{"compound": "ScSrP", "system": "(100) film, ~10 Å thick, indexed on the ordered crystal's axes, outermost Sc replaced by Sn", "method": "EV93", "theoretical VBM–CBM gap [eV]": 0.00}
{"compound": "chalcostibite CuSbS₂", "space_group": "Pnma", "system": "carbon-on-sulfur substitution (3-fold site), on 1 of 16 sublattice sites", "experiment": "undoped CuSbS2 (Pnma): band gap = 1.4 eV (powder, diffuse reflectance)", "method": "HSE06", "theoretical largest spacing between adjacent energy levels near the Fermi level [eV]": 1.162, "theoretical energy of the lowest unoccupied state relative to the highest occupied state [eV]": 0.000}
{"compound": "OsK₂RbO₄", "space_group": "I4̄m2", "system": "(100) slab, 6.3-Å-thick slab", "method": "WC", "EA [eV]": 2.63}
{"compound": "Rh₅V₃", "space_group": "Amm2", "system": "neutral rhodium vacancy (site 2 of 3), 32-atom simulation cell", "method": "r2SCAN+D3(BJ)-ATM", "spin polarization near EF [%]": 7.20, "largest on-site spin moment [μB]": 1.389}
{"compound": "CsCl-type RuTi", "system": "yttrium-on-ruthenium substitution, on 1 of 16 sublattice sites", "method": "r2SCAN+SOC", "substitution energy [eV]": 4.56}
{"compound": "Cd₄Mg₃S₄Se₃", "space_group": "P1", "system": "neutral selenium vacancy (next to 3 Cd and 1 Mg), 28-atom simulation cell", "method": "r2SCAN0", "theoretical largest spacing between adjacent energy levels near the Fermi level [eV]": 2.886, "theoretical energy of the lowest unoccupied state relative to the highest occupied state [eV]": 2.886}
{"compound": "GaZnRhIr", "space_group": "F4̄3m", "method": "PBEsol+DMFT", "long-time d-shell moment in the paramagnet (maximum over sites) [μB]": 0.036, "highest instantaneous on-site magnetic moment of the d electrons [μB]": 1.128, "quasiparticle mass enhancement": 1.051}
{"compound": "PdZrWSe6", "system": "neutral Se vacancy (site 2 of 6) in a sheet, 27-atom cell, from the pure elements", "method": "LDA", "remark": "doubtful: it includes the strain energy of another functional's geometry", "ΔEf [eV]": 1.87}
{"compound": "In₃CuAgAu", "space_group": "C2/m", "system": "(110) slab, 14.1-Å-thick slab", "method": "HSE06", "remark": "doubtful: it includes the strain energy of another functional's geometry", "surface formation energy [J m-2]": 0.52}
{"compound": "Pd₂YSi", "space_group": "Pnma", "method": "rMS-RPBEl", "remark": "doubtful: it includes the strain energy of another functional's geometry", "enthalpy of formation [eV/atom]": -1.02}
{"compound": "Bi₂Mg₂KRb", "space_group": "P4mm", "system": "neutral rubidium vacancy, 24-atom simulation cell", "method": "HSE06", "theoretical largest spacing between adjacent energy levels near the Fermi level [eV]": 0.967, "theoretical energy of the lowest unoccupied state relative to the highest occupied state [eV]": 0.000}
{"compound": "Sn₂HfS₄Se₂", "space_group": "C2/m", "system": "sheet, 2 ML", "method": "HSE12s", "EA [eV]": 5.43}
{"compound": "ZrSc₂O", "space_group": "P6₃/mmc", "system": "(101̄0) slab, 8.2-Å-thick slab", "method": "PBEsol", "theoretical VBM–CBM gap [eV]": 0.00}
{"compound": "CoLaAs₂", "space_group": "P4/nmm", "method": "HSE06", "density of electronic states g(E) within roughly 0.2 eV on either side of the Fermi level [states/eV per atom]": 0.477, "spin polarization near EF [%]": 6.21, "largest on-site spin moment [μB]": 0.916}
{"compound": "Au₈Ni₄Ba", "space_group": "I4/mmm", "method": "SCAN+rVV10", "density of electronic states g(E) within roughly 0.4 eV on either side of the Fermi level [states/eV per atom]": 0.808}
{"compound": "NiTi₂", "space_group": "Fd3̄m", "method": "r2SCAN", "density of electronic states g(E) within roughly 0.4 eV on either side of the Fermi level [states/eV per atom]": 1.218}
{"compound": "Ti₃Zr₂N₅", "space_group": "Immm", "system": "neutral titanium on the zirconium site, 50-atom simulation cell", "method": "r2SCAN", "average outward displacement of the defect's nearest neighbors [angstrom]": -0.059, "maximum displacement of a host atom from its unrelaxed position [angstrom]": 0.064}
{"compound": "SnCdO₃", "space_group": "P2₁/m", "method": "LDA", "remark": "doubtful", "hole conductivity effective mass (directional harmonic mean) [m_0]": 0.661}
{"compound": "CaC₂-III", "space_group": "C2/m", "system": "silicon-on-carbon substitution (4-fold site), on 1 of 48 sublattice sites", "method": "r2SCAN", "substitution energy [eV]": 2.55}
{"compound": "W₂S₃Te", "system": "sheet", "method": "HSE06", "remark": "doubtful", "ionisation energy [eV]": 6.23}
{"compound": "SnAuPd₃", "system": "(001) film, ~9 Å thick, indexed on the ordered crystal's axes, outermost Sn replaced by Sb", "method": "HISS", "work function [eV]": 5.02}
{"compound": "Ga₅MnZr", "space_group": "P4/mmm", "system": "lead-on-gallium substitution (12-fold site), on 1 of 20 sublattice sites", "method": "PBEsol", "remark": "doubtful", "net spin magnetization integrated over the cell [μB]": 2.914}
{"compound": "ZnAuCsSe₂", "space_group": "Cmme", "method": "SevenNet-0 (machine-learned potential)", "polycrystalline shear modulus in the Voigt-Reuss-Hill approximation [GPa]": 5.20, "Young's modulus (Voigt–Reuss–Hill average) [GPa]": 14.11, "Poisson's ratio from the Hill-averaged bulk and shear moduli": 0.357}
{"compound": "Zr3S2Se4", "system": "neutral Zr vacancy (next to 4 S and 2 Se) in a sheet, 27-atom cell", "method": "r2SCAN+rVV10", "remark": "doubtful", "ionisation energy [eV]": 6.44}
{"compound": "AcAt₃", "space_group": "P6₃/m", "system": "(0001) slab, 7.4-Å-thick slab", "method": "r2SCAN", "EA [eV]": 3.32}
{"compound": "Ca2SnSe4", "space_group": "Cmmm", "system": "neutral Sn interstitial, 28-atom cell, from the pure elements", "method": "PET-MAD-S 1.6 (machine-learned potential)", "ΔEf [eV]": -0.26}
{"compound": "Al₂Cu₂Pd₂TiZr", "space_group": "P4̄m2", "method": "HISS", "density of electronic states g(E) within roughly 0.4 eV on either side of the Fermi level [states/eV per atom]": 0.316}
{"compound": "Al₂ZrSc₉", "space_group": "P4/mmm", "system": "germanium-on-aluminum substitution, on 1 of 4 sublattice sites", "method": "PET-MAD-S 1.6 (machine-learned potential)", "substitution energy [eV]": -0.71}
{"compound": "Y₃AsTe₂", "space_group": "P3̄m1", "method": "r2SCAN", "unit cell dimension a [angstrom]": 4.249, "unit-cell edge length c [angstrom]": 10.65}
{"compound": "Mo₁₀Si₅P", "space_group": "I422", "system": "antimony-on-silicon substitution (next to 8 Mo and 2 P), on 1 of 15 sublattice sites", "method": "r2SCAN", "unit cell dimension a [angstrom]": 9.655, "unit-cell edge length c [angstrom]": 4.925, "average bond length at the dopant site (10 nearest neighbors) [angstrom]": 2.670, "change in average atomic volume [%]": 1.594}
{"compound": "SnMn₂F₆", "space_group": "P3̄1m", "method": "HISS", "theoretical VBM–CBM gap [eV]": 4.67}
{"compound": "GaInB₂As₄", "space_group": "P1", "system": "(010) slab, 9.2-Å-thick slab", "method": "HISS", "theoretical lowest direct bandgap [eV]": 1.531}